Simulation summary

When unstrained WO3 (P21/c) is measured, the electron mass is 0.9 m_e (298 K, approximate value). We ran DFT-PBE on WO3 in Cmcm (-1% uniaxial strain along [100]) and found that its electron band mass is 0.39 m_e.
We ran PET-OMat-S (machine-learned potential) on InGaAl8As10 in Cm, no. 8 and found that its θD from the mean sound velocity is 353.7 K.
Experiment gives InAs (F-43m) a shear modulus of 29.5 GPa (isotropic average of measured elastic constants) and a Young's modulus of 74 GPa. We ran DFT-PBE on rock-salt InAs in Fm-3m and found that its electronic DOS in a window of about ±0.2 eV centered on the Fermi energy is 0.606 states/eV per atom, its average electron speed at the Fermi level is 7.908 10⁵ m/s, its shear modulus (VRH average) is 25.79 GPa, its modulus of elasticity (Hill average) is 67.89 GPa, its elastic modulus C11 is 131.3 GPa and its elastic modulus C12 is 26.74 GPa.
When Cd2ZnSeTe2 in P3m1, no. 156 (under biaxial strain of +1.5% in the (0001) plane, other dimensions fixed) is calculated with DFT-PBEsol, the minimum optical phonon frequency ω_min at the Γ point (imaginary modes negative) is 30.91 1/cm.
We ran hybrid DFT (HSE06) on WMoTe4 in P2_1/m, no. 11 and found that its calculated band gap is 0.0 eV.
We ran DFT (r2SCAN) on InGa3Sb4 in R3m, no. 160 and found that its minimum optical phonon frequency ω_min at the Γ point (imaginary modes negative) is 31.60 1/cm.
We ran PET-OMat-S (machine-learned potential) on Y2Ru3Fe3Si4 in P2/m (remark: without LO-TO splitting) and found that its highest Γ-point phonon frequency is 448 1/cm.
We ran rev-vdW-DF2 on Pb2CdBr6 in P3m1, no. 156 and found that its electron band mass is 0.42 m_e.
We ran DFT (r2SCAN) on PtCoAl4 in I422, no. 97 and found that its electronic DOS in a window of about ±0.2 eV centered on the Fermi energy is 0.504 states/eV per atom.
We ran hybrid DFT (HSE06) on InScO3 in P63/mmc and found that its calculated band gap is 3.9 eV.
When a sheet of WTe2 (+1% biaxial strain in its plane) is calculated with HSEsol, the calculated band gap is 1.5 eV.
We ran r2SCAN+rVV10 on Pt5SSe6Te3 in P3m1, no. 156 and found that its electronic DOS in a window of about ±0.4 eV centered on the Fermi energy is 0.319 states/eV per atom.